DFT results

Calculations on MgBe₃O₄ in Pmn2₁, orthorhombic with r²SCAN yield a shear modulus of 107 GPa and a Young's modulus of 271 GPa.
With r²SCAN, we obtain for ordered Ta₁.₅Nb₀.₅MoCN₂ in Pm, monoclinic a shear modulus of 245 GPa and a Young's modulus of 597 GPa.
Calculations on LiCr(TeO3)2 in I-42d with r2SCAN+U yield a shear modulus of 27 GPa and a Young's modulus of 67 GPa.
With r2SCAN+rVV10, we obtain for YIn₁₁N₁₂ in P3m1, trigonal a shear modulus of 54 GPa and a Young's modulus of 145 GPa.
With r²SCAN, we obtain for pyrite-type GeN2 in Pa-3 a shear modulus of 250 GPa and a Young's modulus of 574 GPa.
Calculations on Sr2IrIn2As3 in P-6m2 with r²SCAN yield a shear modulus of 32 GPa and a Young's modulus of 82 GPa.
With GGA-PBEsol, we obtain for zinc-blende magnesium selenide a shear modulus of 15 GPa and a Young's modulus of 41 GPa.
Calculations on CuI in C2/m with r2SCAN+rVV10 yield a shear modulus of 9 GPa and a Young's modulus of 23 GPa.
With r²SCAN, we obtain for TlPuO4 in P21/c a shear modulus of 22 GPa and a Young's modulus of 57 GPa.
With r²SCAN, we obtain for Co₃Mn₁₀N₁₃ in R3m, rhombohedral a shear modulus of 102 GPa and a Young's modulus of 263 GPa.
Calculations on LiPd₂Al₄ in R3̄m, rhombohedral with GGA-PBEsol yield a shear modulus of 49 GPa and a Young's modulus of 129 GPa.
With r2SCAN+U, we obtain for KFe₂SbO₆ in R3̄, rhombohedral a shear modulus of 32 GPa and a Young's modulus of 81 GPa.
With r2SCAN+U, we obtain for WMo7O24 in P1 a shear modulus of 36 GPa and a Young's modulus of 80 GPa.
With r2SCAN+rVV10, we obtain for VTcN₄H₄ in Pbcm, orthorhombic a shear modulus of 65 GPa and a Young's modulus of 156 GPa.
With r²SCAN, we obtain for CaCu₃Co₄O₁₂ in Im3̄, cubic a shear modulus of 112 GPa and a Young's modulus of 289 GPa.
Calculations on LaSi₃O₂ in P3̄m1, trigonal with r²SCAN yield a shear modulus of 62 GPa and a Young's modulus of 156 GPa.
Calculations on BeTi2O3 in P-62m with r2SCAN+U yield a shear modulus of 106 GPa and a Young's modulus of 264 GPa.
Calculations on Sc₄B₄CO in R3m, rhombohedral with GGA-PBEsol yield a shear modulus of 161 GPa and a Young's modulus of 374 GPa.
With r2SCAN+U, we obtain for thallium molybdate in C2, monoclinic a shear modulus of 10 GPa and a Young's modulus of 27 GPa.
With r²SCAN, we obtain for Zr₂Nb₁₂N in P4mm, tetragonal a shear modulus of 24 GPa and a Young's modulus of 70 GPa.
When NbSi2 (P6222) is measured, the shear modulus is 153.2 GPa (single crystal, resonant ultrasound spectroscopy) and the Young's modulus is 362.8 GPa. Calculations on C40 niobium disilicide in P6₂22, hexagonal with GGA-PBEsol yield a shear modulus of 149 GPa and a Young's modulus of 354 GPa.
With r2SCAN+rVV10, we obtain for Y4BiSe3 in Pm-3m a shear modulus of 40 GPa and a Young's modulus of 101 GPa.
Calculations on BiScSe in P4/nmm, tetragonal with r2SCAN+rVV10 yield a shear modulus of 35 GPa and a Young's modulus of 87 GPa.
Calculations on ordered Rb₀.₅K₀.₅Te in P6̄2m, hexagonal with r2SCAN+rVV10 yield a shear modulus of 6 GPa and a Young's modulus of 16 GPa.
Calculations on Li₂Sc₂HfC₂O₂ in R3̄m, rhombohedral with r²SCAN yield a shear modulus of 119 GPa and a Young's modulus of 284 GPa.
Calculations on MgNiPd2O6 in Cmmm with r2SCAN+U yield a shear modulus of 77 GPa and a Young's modulus of 207 GPa.
With r2SCAN+D4, we obtain for Ti₂NbTe₆ in P3̄1m, trigonal a shear modulus of 20 GPa and a Young's modulus of 49 GPa.
Calculations on CsSrAsO₃ in P2₁3, cubic with r²SCAN yield a shear modulus of 13 GPa and a Young's modulus of 34 GPa.
Calculations on Sc₆ZrN₇ in R3̄, rhombohedral with r²SCAN yield a shear modulus of 173 GPa and a Young's modulus of 411 GPa.
Calculations on NaLaFe₆Pd₂Sb₂₄ in R3̄, rhombohedral with GGA-PBEsol yield a shear modulus of 60 GPa and a Young's modulus of 150 GPa.
Calculations on Cs₂YbCdF₆ in Fm3̄m, cubic with r²SCAN yield a shear modulus of 26 GPa and a Young's modulus of 68 GPa.
Calculations on RbTl₃Cu₄O₄ in Cm, monoclinic with r2SCAN+U yield a shear modulus of 11 GPa and a Young's modulus of 29 GPa.